First-principles data

Within DFT (r2SCAN), Ag2MgZnAs2 (space group P-4m2) is found to have a formation energy of -0.2 eV per atom.
Within r2SCAN+D3(BJ), MgTiSiO5 (space group Cc) is found to have a volume of 11 Å³ per atom.
MgZn2STeSe (space group C2) was studied in DFT (r2SCAN), where its mean distance from Se to its 4 nearest neighbours equals 2.491 Å and its mean distance from Te to its 4 nearest neighbours equals 2.644 Å.
Within MACE-MPA-0 (machine-learned potential), Ca2Pd3Ag (space group R-3m) is found to have a lowest optical phonon at the zone centre (negative if imaginary) of 63.48 cm⁻¹.
ZrVAs (space group I4/mmm) was studied in SevenNet-l3i5 (machine-learned potential), where its volume equals 17 Å³ per atom.
Measurements on unstrained PbTe (Fm-3m) find a volume of 29.18 Å³/atom (diffraction). rock-salt lead monotelluride (space group Fm-3m) ([111] axis strained uniaxially by +2.4%) was studied in DFT-PBEsol, where its volume equals 34 Å³ per atom.
CdZn7Se2Te6 (space group Pmm2) (-1.6% (010) biaxial strain) was studied in GLLB-SC, where its calculated smallest direct gap equals 1.576 eV.
Within DFT-PBEsol, Au2Sb (space group P6_3/mmc) is found to have a formation energy of 0.0 eV per atom.
Within DFT (r2SCAN), Pb3HgSn2Te6 (space group Amm2) is found to have a lowest optical phonon at the zone centre (negative if imaginary) of -35.63 cm⁻¹.
YGaAl3N5 (space group Imm2) (+0.5% biaxial strain in the (100) plane) was studied in hybrid DFT (HSE06), where its calculated band gap equals 3.2 eV.
In experiments on Ta2O5 (Pmmm), the volume is 12.73 Å³/atom (diffraction). Ta2O5 (tantalum(V) oxide) (space group Pmmn) was studied in rev-vdW-DF2, where its volume equals 14 Å³ per atom.
Within hybrid DFT (HSE06), Pb2Fe2OS2F2 (space group I4/mmm) (remark: doubtful) is found to have a calculated band gap of 1.6 eV.
Within HSE06+BSE, BSe (space group Fmm2) is found to have a binding energy of the lowest direct exciton of 0.261 eV, an energy of the lowest bright exciton of 3.631 eV and a refractive index at 589 nm with excitons of 2.795.
Within HSE12s, SnPtS2Te2 (space group P2/m) is found to have a calculated band gap of 0.6 eV.
Within vdW-DF, Pb3HgS4 (space group P4/mmm) is found to have a formation energy of -0.6 eV per atom.
In2B2P3As (space group R3m) was studied in LAK (remark: doubtful: it includes the strain energy of another functional's geometry), where its formation energy equals 0.1 eV per atom.
Within DD-RSH-CAM, RbScSe2 (space group P-3m1) (lattice fixed to that of KScSe2) is found to have a calculated band gap of 2.9 eV.
Within DFT-PBEsol, AgNO3 (lunar caustic) (space group R-3c) (sheared by +4.5% between the [0001] and [11-20] axes) is found to have a calculated band gap of 1.5 eV.
Cu4Zn2Al (space group I4/mmm) was studied in MACE-MPA-0 (machine-learned potential), where its volume equals 14 Å³ per atom.
Si3GeSn2 (space group I-4m2) was studied in DFT (LDA), where its bulk modulus equals 71 GPa.
Li2MgCl4 (space group Cmmm) was studied in PBEsol+D3(BJ), where its mean electronic relative permittivity equals 2.903 and its long-wavelength refractive index (mean over directions) equals 1.704.
NaAgF2 (space group P21/m) was studied in r2SCAN+D3(BJ) (remark: without LO-TO splitting), where its highest zone-center phonon equals 317 cm⁻¹.
Within HSE06+BSE, GeSi3O8 (space group P2/m) is found to have a refractive index at 589 nm with excitons of 1.841.
Within r2SCAN-L, AlZn3 (space group R-3m) (-1.5% (0001) biaxial strain) (remark: doubtful) is found to have a mean Fermi velocity of 13.51 10⁵ m/s.